Calculated properties

crystal & space group & method & remark & average volume per atom [Å^3/atom] & lab value \\
\hline
CdHg$_{2}$C$_{3}$N$_{6}$ & C2/m & PET-OMat-S (machine-learned potential) & - & 14.4 & - \\
Y4CS3 & I4/mmm & PET-OMat-S (machine-learned potential) & - & 20.2 & - \\
Zr$_{4}$Ti$_{4}$Zn$_{4}$Ga$_{3}$Si & I222 & DFT (PBEsol) & - & 16.3 & - \\
In5NAs3Sb & Cm & PET-OMAD-S (machine-learned potential) & - & 26.6 & - \\
CdZn2S3 & R3m & PET-OMAD-S (machine-learned potential) & - & 21.0 & - \\
Ca$_{2}$NCl & P6$_{3}$/mmc & DFT (r2SCAN) & - & 19.0 & - \\
Al$_{3}$Ga$_{3}$NP$_{3}$As$_{2}$ & Pm & DFT (r2SCAN) & - & 19.3 & - \\
WHfTe$_{4}$ & Cm & rVV10 & - & 28.1 & - \\
Cu$_{4}$CoSn$_{2}$S$_{7}$ & C2 & hybrid DFT (HSE06) & not the ground state & 20.1 & - \\
Ag$_{4}$Al$_{3}$GaS$_{8}$ & C2 & PET-OMAD-S (machine-learned potential) & - & 20.7 & - \\
HgSe & Cmc2$_{1}$ & hybrid DFT (HSE06) & - & 29.5 & HgSe (F-43m): volume = 28.15 Å³/atom (diffraction) \\
CsCo$_{2}$S$_{2}$ & I4/mmm & PET-OMat-S (machine-learned potential) & - & 20.0 & - \\